Computed values

Sr₂SbTaO₆ [#148], at 6 GPa | DFT-r2SCAN (remark: without LO-TO splitting) | top zone-centre optical mode 784 cm⁻¹
In2Zn2O5 [P-3m1] | r2SCAN+rVV10 | a-axis lattice constant 3.223 Å | unit cell dimension c 11.77 Å | crystal density 6.904 g/cm³ | average nearest-neighbor distance 2.125 Å
H₂CoO₂, free-standing 2D crystal, spins up-up-down | rev-vdW-DF2 | net spin moment 0.19 μB per atom
CS₁₄ [#166], +3% biaxial strain in the (0001) plane | DFT-r2SCAN | hole conductivity effective mass (directional harmonic mean) 3.109 m_0
C₄₈H₂₀Cl₄ [#2] | r2SCAN+D3(BJ) (remark: without LO-TO splitting) | top zone-centre optical mode 3257 cm⁻¹
CaLaY₂Te₄ [#10] | PET-OMAD-S (machine-learned potential) | ΔEf -1.46 eV atom⁻¹
ReCo₂Si [#225] | DFT-PBEsol | mean atomic volume 11.7 Å^3/atom
C14H14N4O6 [P-1], -1.5% uniaxial strain along [100] | rVV10 | mean atomic volume 8.7 Å^3/atom; vs observed: unstrained C14H14N4O6 (P-1): volume 9.58 Å³/atom (150 K, diffraction)
Ba₂FeF₆ [#139], spins ferromagnetic | LDA+U | theoretical band gap 3.35 eV
B₂SbAs [#8], +3% uniaxial strain along [100] | WC | mean atomic volume 16.3 Å^3/atom
PbRu2S6 [P-31m] | PBEsol+DMFT | largest long-lived d-shell local moment in the paramagnetic state 0.000 Bohr magnetons | maximum equal-time d-shell moment 1.387 Bohr magnetons
scandium iodide [#176] | DFT-HSE06 (remark: doubtful: it relaxed to a cell whose proportions differ from the given one's by over 8%) | theoretical direct band gap 2.784 eV
AlW₅ [#12] | DFT-HSE06 | theoretical band gap 0.00 eV
BaNiCl₆ [#166] | DFT-r2SCAN | mean atomic volume 24.4 Å^3/atom
Sr₃Ge₂O₇ [#139], +1.5% uniaxial strain along [110] | DFT-r2SCAN | mean atomic volume 12.3 Å^3/atom
TaNb₂MoW₁₂ [#69] | DFT-r2SCAN | a-axis lattice constant 6.370 Å | unit-cell parameter b 9.042 Å | unit cell dimension c 18.01 Å | crystal density 17.09 g/cm³ | average nearest-neighbor distance 2.742 Å | minimum first-shell distance around Ta 2.765 Å
ilmenite-type ZnTiO3 [R-3], +3% biaxial strain in the (0001) plane, other dimensions held | DFT-r2SCAN | electron band mass 3.18 m_0
Co₅Al₄ [#139], -3% biaxial strain in the (001) plane | DFT-r2SCAN | average DOS within approximately ±0.2 eV of the Fermi level 0.736 states/eV per atom | DOS spin polarization near EF -44.06 % | max. atomic spin moment ms 1.235 Bohr magnetons
InGa₂ [#139], +2% biaxial strain in the (001) plane | LDA (VWN) | average DOS within approximately ±0.2 eV of the Fermi level 0.423 states/eV per atom | average Fermi velocity 13.03 10⁵ m/s
LuAgO₂ [#194] | PBEsol+D3(BJ) | theoretical direct band gap 2.259 eV
Ru5Mo3 [P4/mmm] | SevenNet-l3i5 (machine-learned potential) | mean atomic volume 14.7 Å^3/atom
vanadium(III) bromide, free-standing 2D crystal | DFT-PBEsol | max. atomic spin moment ms 1.790 Bohr magnetons
ordered Sc₀.₂₅Ga₀.₂₅Al₀.₅N [#12] | OFR2 | theoretical direct band gap 2.258 eV
FeHg₂Al₃Ga₃ [#189] | DFT-r2SCAN | theoretical band gap 0.00 eV